Computed values

PrCOB (Ca4PrO(BO3)3) (Cm)
functional: r2SCANh
formation energy: -3.21 eV per atom

eitelite C2MgNa2O6
functional: revTPSS
elastic constant C33: 91.0 GPa
elastic constant C44: 22.0 GPa
elastic constant C66: 63.7 GPa

LaRh (Cmcm)
functional: vdW-DF2
volume: 26.4 Å³ per atom

FeB-type lanthanum monosilicide
functional: PBEsol
volume: 24.8 Å³ per atom
expt.: volume = 25.16 Å³/atom (diffraction)

cubic trizirconium tetranitride
functional: B3LYP
volume: 11.5 Å³ per atom
expt.: volume = 10.94 Å³/atom (diffraction)

cristobalite-type boron orthophosphate
functional: PBE+D3
remark: of the electrons alone, at long wavelengths
refractive index: 1.63
birefringence: 0.00911
expt.: refractive index = 1.597 (high-cristobalite type, at 589 nm, mean index), size of the birefringence = 0.0056 (at 589 nm)

celestine (SrSO4) (Pnma)
functional: PET-MAD (a learned potential that was trained on r2SCAN), at its own relaxed structure and not DFT's
formation energy: -2.43 eV per atom
expt.: formation enthalpy = -346.5 kcal/mol (298 K, precipitate)

Ag3Ba4Ge20 (Pm-3n)
functional: r2SCAN
longitudinal speed of sound: 4.01 km/s
transverse speed of sound: 2.12 km/s
Debye temperature: 244 K
expt.: Debye temperature = 323 K (type-I clathrate, calorimetric, heat capacity)

pyrite-type manganese diselenide
functional: SCAN
remark: in its own antiferromagnetic order
net magnetic moment: 0.00 μB per atom
expt.: MnSe2 (P-3m1): saturation moment per atom = 1.3 μB (monolayer, film, approximate, MBE-grown on GaSe-seeded GaAs)

A15 triniobium aluminide (Pm-3n)
functional: AM05
lattice constant a: 5.138 Å
expt.: a = 5.187 Å (Cr3Si type)

spinel zinc chromite
functional: vdW-DF2
remark: without LO-TO splitting
highest zone-center phonon frequency: 625 cm⁻¹
expt.: highest zone-centre phonon = 692 cm⁻¹ (cubic spinel, single crystal, Raman scattering)

Al2Gd (Fd-3m)
functional: AM05
volume: 20.0 Å³ per atom

Mg4Nb2O9 (P-3c1)
functional: revPBE+D3
formation energy: -2.71 eV per atom
expt.: formation enthalpy = -4424 kJ/mol (powder, DSC heat of reaction of MgO with Nb2O5)

cubic vanadium(II) oxide
functional: PBEsol
formation energy: -1.66 eV per atom
expt.: formation enthalpy = -100 kcal/mol (298 K)

Ba2In2Se5 (Pbca)
functional: vdW-DF-cx
volume: 30.1 Å³ per atom
expt.: volume = 30.57 Å³/atom (diffraction)

CdCl2-type NiI2 (R-3m)
functional: PBE+D3
remark: of the electrons alone, at long wavelengths
refractive index: 3.64
birefringence: 0.146

antifluorite dimagnesium stannide
functional: r2SCAN
isotropic shear modulus: 36.7 GPa
isotropic Young's modulus: 87.3 GPa
isotropic Poisson's ratio: 0.190
elastic constant C11: 89.4 GPa
elastic constant C12: 25.7 GPa
elastic constant C13: 25.7 GPa
expt.: shear modulus = 34.2 GPa (single crystal, isotropic average of measured single-crystal elastic constants), C11 = 82.4 GPa, C12 = 20.8 GPa (sound velocities)

trirutile cobalt(II) tantalate
functional: r2SCAN+D4
formation energy: -2.73 eV per atom

A15 Cr3Ir
functional: PBE
volume: 12.7 Å³ per atom
expt.: volume = 12.71 Å³/atom (diffraction)

diamond (carbon)
functional: r2SCAN+D3
TO phonon at Γ: 1332 cm⁻¹
LO phonon at Γ: 1332 cm⁻¹
expt.: zone-centre TO phonon = 1332 cm⁻¹ (diamond, 12C isotope, Raman), zone-centre LO phonon = 1331 cm⁻¹ (diamond, Raman)

zinc-blende ZnS (F-43m)
functional: r2SCAN0
TO phonon at Γ: 279 cm⁻¹
expt.: zone-centre TO phonon = 274 cm⁻¹ (cubic, 300 K)

gamma-indium(II) selenide (R3m)
functional: vdW-DF-cx
formation energy: -0.47 eV per atom
expt.: formation enthalpy = -118 kJ/mol (rhombohedral, 298 K)

AlB2-type lutetium diboride
functional: r2SCAN+rVV10
formation energy: -0.80 eV per atom

α-moly disilicide (I4/mmm)
functional: BLYP
isotropic shear modulus: 152 GPa
isotropic Young's modulus: 352 GPa
isotropic Poisson's ratio: 0.156
elastic constant C11: 343 GPa
elastic constant C12: 80.2 GPa
elastic constant C13: 70.2 GPa
expt.: shear modulus = 162.9 GPa (tetragonal, 298 K, about 95% dense, 5.966 g/cc), Young's modulus = 440 GPa (at room temperature), Poisson's ratio = 0.17 (ceramic), C11 = 410 GPa (C11b, single crystal, 0 K values), C12 = 104.2 GPa, C13 = 87.5 GPa (C11b, single crystal, 0 K values)

scheelite-type sodium metaperiodate
functional: BLYP
static dielectric constant: 11.7
expt.: static permittivity = 6.3 (scheelite structure, polycrystal, 298 K)

manganese(II) aluminate spinel (Fd-3m)
functional: vdW-DF2
lattice constant a: 8.365 Å
expt.: a = 8.258 Å (galaxite, spinel, 298 K, X-ray diffraction)

ferrous aluminate spinel
functional: vdW-DF3-opt2
elastic constant C33: 250 GPa
elastic constant C44: 106 GPa
elastic constant C66: 106 GPa
expt.: C44 = 133.5 GPa (hercynite, spinel, single crystal, 298 K)

cadmium metasilicate (CdSiO3) (P2_1/c)
functional: HSE06
formation energy: -2.23 eV per atom
expt.: formation enthalpy = -1189 kJ/mol (monoclinic, 298 K)

Cs2AgInCl6 double perovskite (Fm-3m)
functional: RPBE
volume: 33.2 Å³ per atom
expt.: volume = 28.68 Å³/atom (213 K, diffraction)

chalcopyrite CuInSe2 (I-42d)
functional: BEEF-vdW
lattice constant a: 5.925 Å
lattice constant c: 11.923 Å
expt.: a = 5.79, c = 11.62 Å (chalcopyrite)

infinite-layer LaNiO2
functional: BLYP
spin moment of Ni: 0.71 μB

matlockite-type barium chlorofluoride (P4/nmm)
functional: vdW-DF3-opt2
lattice constant a: 4.364 Å
lattice constant c: 7.204 Å
expt.: a = 4.394 Å (PbFCl type)